Simulation summary

According to HSE06, zircon-type YAsO4 (I41/amd) has a calculated band-gap energy of 5.98 eV.
According to HSE12s, Ta2Ni (I4/mmm) has a cell volume per atom of 15.4 Å³/atom. As measured, Ta2Ni (I4/mcm) has a volume of 15.55 Å³/atom (diffraction).
At the PBEsol level, ZrTi2Ru3 (P4/mmm) shows a bulk modulus K of 219 GPa.
At the r2SCAN+rVV10 level, CaTl2GeSe4 (I-42m) shows an E_f of -0.86 eV atom⁻¹.